## Ga$_6$PAs$_5$ (C2), +2% [100] uniaxial strain
HSE06 results
cell length a: 12.88 Å
lattice constant b: 5.603 Å
unit-cell edge length c: 7.996 Å
volumetric mass density: 5.020 g/cm3
⟨d$_{NN}$⟩: 2.429 Å
minimum first-shell coordination distance d$_{min}$ of As: 2.451 Å

## Ba$_3$BiAs$_4$ (Immm), +0.75% [001] uniaxial strain
HISS results
computed band-gap energy: 0.00 eV

## wolframite-type MnMoO4 (P2/c), -1.5% biaxial strain in the (001) plane
MACE-MPA-0 (machine-learned potential) results
E(ε) − E(0): 3.219 meV/atom
avg. in-plane stress (+ = tension): -2.909 GPa

## Ge$_2$Ga$_2$Te$_5$ (P$\bar{3}$m1)
r²SCAN+rVV10 results
cell length a: 4.084 Å
unit-cell edge length c: 16.75 Å
volumetric mass density: 6.334 g/cm3
⟨d$_{NN}$⟩: 2.815 Å
minimum first-shell coordination distance d$_{min}$ of Ge: 2.882 Å
longest Ge–X distance (X = first-shell neighbor): 2.947 Å

## ordered GaP$_{0.8}$Sb$_{0.2}$ (R3m)
PET-OMat-S (machine-learned potential) results
Voigt–Reuss–Hill shear modulus: 39.83 GPa
Young's modulus (Voigt–Reuss–Hill average): 99.20 GPa
second-order elastic constant C$_{11}$: 120.1 GPa
second-order elastic constant C$_{12}$: 37.06 GPa
second-order elastic constant C$_{13}$: 32.92 GPa
second-order elastic constant C$_{33}$: 139.1 GPa

## PtCuGaAl (F$\bar{4}$3m)
vdW-DF2 results
DOS within ~0.2 eV of E$_F$: 0.241 states/eV per atom
average Fermi velocity: 10.80 10⁵ m/s

## Ga$_2$GeN (P6$_3$/mmc), under 9 GPa pressure
r2SCAN results
cell length a: 3.090 Å
unit-cell edge length c: 12.50 Å
volumetric mass density: 7.261 g/cm3
⟨d$_{NN}$⟩: 2.267 Å
minimum first-shell coordination distance d$_{min}$ of N: 2.146 Å
longest N–X distance (X = first-shell neighbor): 2.146 Å

## Cs$_3$AuGe$_4$ (Pmmn)
PBEsol results
V/N: 35.3 A^3/atom
lab value: volume 35.69 Å³/atom (diffraction)

## NbPt (Pnma), at the lattice parameters of NbCo
PBEsol results
bulk elastic modulus: 498 GPa

## calcium pyroniobate (C2/m)
r2SCAN results
minimum first-shell coordination distance d$_{min}$ of O: 1.833 Å
longest O–X distance (X = first-shell neighbor): 1.917 Å

## Mg2Co2Sn (P4/mbm)
r2SCAN results
remark: doubtful
enthalpy of formation: 0.09 eV per atom

## NbW (Amm2), +0.8% [001] uniaxial strain
r2SCAN results
cell length a: 3.211 Å
lattice constant b: 4.546 Å
unit-cell edge length c: 13.85 Å
volumetric mass density: 13.64 g/cm3
⟨d$_{NN}$⟩: 2.765 Å
minimum first-shell coordination distance d$_{min}$ of Nb: 2.771 Å

## C$_{14}$H$_4$Te$_{12}$ (P$\bar{1}$), under 4.5 GPa pressure
LDA results
DOS within ~0.4 eV of E$_F$: 0.129 states/eV per atom

## K2ZrF4Br2 (I4/mmm)
HSE06 results
computed minimum direct band gap: 6.049 eV
Voigt–Reuss–Hill shear modulus: 6.09 GPa
Young's modulus (Voigt–Reuss–Hill average): 16.22 GPa
Hill-averaged Poisson ratio: 0.332
polycrystalline longitudinal sound velocity: 2.862 km/s
S-wave velocity of the polycrystalline material: 1.435 km/s

## C (C2/m), +0.5% uniaxial strain along [100]
HSE06 results
electron effective mass m*: 0.43 mₑ
lab value: unstrained C (diamond, Fd-3m): electron mass 0.386 m_e (single crystal, conductivity, time-resolved cyclotron resonance)

## Hf$_3$TaS$_2$Se$_4$Te$_2$ (P3m1)
vdW-DF2 results
DOS within ~0.4 eV of E$_F$: 0.474 states/eV per atom